First-principles data

formula  space group  case  theory  remark  result  experiment
Mn2Te2Se  P63/mmc, no. 194  -  r²SCAN+rVV10  -  magnetization M 1.6 Bohr magnetons per atom  -
SnMgLa2Te6  P63/mmc, no. 194  -  r²SCAN+rVV10  -  magnetization M 0.0 Bohr magnetons per atom  -
VTi2ScMg2N6  P3m1, no. 156  (01-13) surface  PBEsol  -  γ_surf 1.5 J m-2  -
Ga8Si  P21/c, no. 14  -  r²SCAN  -  formation energy 0.0 eV/atom  -
Cu6ZnSn  Fm-3m  -  r²SCAN  -  formation energy 0.0 eV/atom  -
AlAsO4  P-421m  -  AFQMC on the volume (with the RPA's size correction)  -  V0 (AFQMC) 8.91 Å³ per atom; AFQMC volume correction -0.4 %; bulk modulus K calculated with AFQMC 233 GPa  AlAsO4 (P3121): volume = 13.63 Å³/atom (293 K, diffraction); AlAsO4 (low-quartz type, P3121): bulk modulus = 36 GPa (single crystal, single-crystal X-ray diffraction in diamond-anvil cell)
CdCs6Br6Cl2  Fm-3m, no. 225  -  HSE06  -  theoretical minimum vertical gap between the valence and conduction bands 4.61 eV  -
VTiO4  C2/m, no. 12  -  r²SCAN+U  -  magnetization M 0.0 Bohr magnetons per atom  -
Ta2S5  P21/m, no. 11  -  r²SCAN+rVV10  -  formation energy -1.1 eV/atom  -
LiAlH4  P2/c  -  r²SCAN  -  theoretical Eg 3.9 eV  -
CoThYC2  I4mm, no. 107  double counting: fixed, bands: pbesol, kelvin: 600  PBEsol+DMFT at 600 K with a fixed double counting, paramagnetic  -  paramagnetic DMFT band gap 0.0 eV; DMFT mass enhancement 1/Z 2.48; γ_DMFT per f.u. 44.9 mJ/(mol K²); largest persistent on-site moment along one axis in the paramagnetic DMFT solution 1.07 μB; largest instantaneous local magnetic moment along one axis from DMFT 1.69 μB  -
Fe3CrAs3  C2/m, no. 12  -  r²SCAN+rVV10  the magnetic order is undecided  magnetization M 1.6 Bohr magnetons per atom  -
Mg4Mn3Ga3  Im-3  -  r²SCAN  -  formation energy -0.1 eV/atom  -
HfGaSbO6  P42nm, no. 102  -  r²SCAN+rVV10  -  volume per atom 11 Å³ per atom  -
PdFe2S4  P4122, no. 91  -  r²SCAN+rVV10  -  ρ_calc 4.76 g/cm3; energy above the convex hull of competing phases 62 meV atom⁻¹; cohesive energy 4.27 eV/atom; N(EF) 0.65 per eV per atom  -
In2PdGeTe5  P21/m, no. 11  -  r²SCAN+rVV10  -  magnetization M 0.0 Bohr magnetons per atom  -
NbGe3  P4/mmm  -  r²SCAN  -  ρ_calc 6.88 g/cm3; energy above the convex hull of competing phases 321 meV atom⁻¹; cohesive energy 4.44 eV/atom; N(EF) 0.34 per eV per atom  -
PdFe2Mn  Immm, no. 71  (013) surface  r²SCAN  -  γ_surf 1.9 J m-2  -
B5C36N5  Cm, no. 8  -  r²SCAN  -  formation energy -0.3 eV/atom  -
In2TeS5  P-1  -  r²SCAN+rVV10  -  magnetization M 0.0 Bohr magnetons per atom  -
Ta2NO7  P-1, no. 2  -  r²SCAN+rVV10  -  volume per atom 12 Å³ per atom  -
Ir3NiCr2  P-62m, no. 189  (0001) surface  r²SCAN  -  γ_surf 2.3 J m-2  -
Hf3GeC2  Cmcm, no. 63  -  r²SCAN  -  volume per atom 15 Å³ per atom  -
AlZr2N  P63/mmc, no. 194  (11-20) surface  r²SCAN  -  γ_surf 1.9 J m-2  -
K2Fe2VO5(PO4)  C2/m  -  r²SCAN+U  -  incompressibility 35 GPa  -
CsAl(PO4)F  P3  -  HSEsol  -  theoretical Eg 6.8 eV  -
NbNi3O6  P-1, no. 2  -  r²SCAN+U  -  ρ_calc 5.87 g/cm3; energy above the convex hull of competing phases 26 meV atom⁻¹  -
TiPb2O6  P42/mnm, no. 136  -  HSE06 with spin-orbit coupling  -  theoretical Eg 2.4 eV  -
TiGa2O4Se  P1, no. 1  -  r²SCAN+U+rVV10  -  formation energy -2.2 eV/atom  -
Sn2SbO6  P-1, no. 2  -  r²SCAN+rVV10  -  formation energy -1.8 eV/atom  -
Fe2ZnS4  Ama2, no. 40  -  r²SCAN  -  ρ_calc 3.48 g/cm3; energy above the convex hull of competing phases 82 meV atom⁻¹; cohesive energy 3.82 eV/atom  -
FeSbAs  Pmn21, no. 31  -  r²SCAN  -  volume per atom 18 Å³ per atom  -